| compound | symmetry | case | expt. | theory | lattice constant a [Å] | lattice constant b [Å] | lattice constant c [Å] | density [g/cm³] | mean distance to the nearest neighbour [Å] | shortest distance from O to its first shell of neighbours [Å] |
|---|---|---|---|---|---|---|---|---|---|---|
| gadolinium ruthenium oxide (Gd3RuO7) | Cmcm, No. 63 | under biaxial strain of -1.5% in the (010) plane | Gd3RuO7 (Cmcm): a = 10.643, b = 7.345, c = 7.38 Å (diffraction, on the paper's own axes) | DFT-PBEsol | 10.41 | 7.347 | 7.266 | 8.184 | 2.074 | 1.933 |